Simulation summary

r²SCAN gives Mg2Ga3AlO8 (R3m) (-1.5% biaxial strain in the (0001) plane) a cell length a of 5.756 Å, a unit-cell edge length c of 14.41 Å, a mass density of 4.974 g/cm3, a mean NN distance of 1.889 Å, a minimum first-shell coordination distance d_min of O of 1.809 Å and a longest O–neighbour distance in the first coordination sphere of 2.062 Å.

r²SCAN predicts that LaYCo (No. 71) (at 2 GPa) has a cell length a of 3.578 Å, a lattice parameter b of 7.075 Å, a unit-cell edge length c of 11.81 Å, a mass density of 6.370 g/cm3, a mean NN distance of 2.651 Å and a minimum first-shell coordination distance d_min of Co of 2.571 Å.

r²SCAN predicts that Mo2TiSi3 (No. 38) (under uniaxial strain of +1.5% in the [010] direction) has a cell length a of 4.544 Å, a lattice parameter b of 4.639 Å, a unit-cell edge length c of 8.149 Å, a mass density of 6.265 g/cm3, a mean NN distance of 2.620 Å and a minimum first-shell coordination distance d_min of Mo of 2.601 Å.

r²SCAN gives Rh2Ni2Mg3In (No. 69) (-3% isotropic strain within the (100) plane) a cell length a of 6.479 Å, a lattice parameter b of 8.322 Å, a unit-cell edge length c of 8.447 Å, a mass density of 7.451 g/cm3, a mean NN distance of 2.637 Å and a minimum first-shell coordination distance d_min of Rh of 2.637 Å.

r²SCAN predicts that CsAlSe2 (No. 15) has a cell length a of 7.806 Å, a lattice parameter b of 12.77 Å, a unit-cell edge length c of 6.055 Å, a mass density of 3.790 g/cm3, a mean NN distance of 2.748 Å and a conventional unit-cell parameter β of 112.7 °.

r²SCAN predicts that chalcopyrite CuBSe2 (I-42d) (-1.5% uniaxial strain along [110]) has a cell length a of 5.246 Å, a unit-cell edge length c of 9.752 Å, a mass density of 5.750 g/cm3, a mean NN distance of 2.153 Å, a minimum first-shell coordination distance d_min of Cu of 2.362 Å and a longest Cu–neighbour distance in the first coordination sphere of 2.375 Å.

r²SCAN gives In3Al2As5 (No. 160) (under uniaxial strain of +3% in the [0001] direction) a cell length a of 4.169 Å, a unit-cell edge length c of 53.06 Å, a mass density of 4.822 g/cm3, a mean NN distance of 2.559 Å, a minimum first-shell coordination distance d_min of Al of 2.486 Å and a longest Al–neighbour distance in the first coordination sphere of 2.536 Å.

Experiment gives Hf2GaSb3 (P-4m2) at ambient pressure a = 3.898, c = 8.627 Å (X-ray powder diffraction). r²SCAN predicts that Hf2GaSb3 (No. 115) (at 6 GPa) has a cell length a of 3.839 Å, a unit-cell edge length c of 8.541 Å, a mass density of 10.45 g/cm3, a mean NN distance of 2.851 Å, a minimum first-shell coordination distance d_min of Hf of 2.920 Å and a longest Hf–neighbour distance in the first coordination sphere of 3.027 Å.

In experiments on Ta3AlC2 (MAX phase, P63/mmc) at ambient pressure, a = 3.09, c = 19.15 Å. In experiments on Ta3AlC2 (P63/mmc) at ambient pressure, the density is 12.2 g/cm³ (theoretical density from lattice parameters). r²SCAN predicts that Ta3AlC2 (No. 194) (at 16 GPa) has a cell length a of 3.030 Å, a unit-cell edge length c of 18.78 Å, a mass density of 13.21 g/cm3, a mean NN distance of 2.261 Å, a minimum first-shell coordination distance d_min of C of 2.156 Å and a longest C–neighbour distance in the first coordination sphere of 2.177 Å.

PBEsol gives Sc2RuPt (P4/mmm) a cell length a of 3.234 Å, a unit-cell edge length c of 6.299 Å, a mass density of 9.733 g/cm3, a mean NN distance of 2.760 Å, a minimum first-shell coordination distance d_min of Sc of 2.744 Å and a longest Sc–neighbour distance in the first coordination sphere of 3.264 Å.

HSE06 predicts that Sc3Al2N5 (No. 166) (+3% isotropic strain within the (0001) plane) has a cell length a of 3.153 Å, a unit-cell edge length c of 36.81 Å, a mass density of 4.069 g/cm3, a mean NN distance of 2.177 Å, a minimum first-shell coordination distance d_min of N of 2.139 Å and a longest N–neighbour distance in the first coordination sphere of 2.238 Å.

r²SCAN gives Ga3Al2Bi5 (No. 119) a cell length a of 4.505 Å, a unit-cell edge length c of 31.70 Å, a mass density of 6.751 g/cm3 and a mean NN distance of 2.753 Å.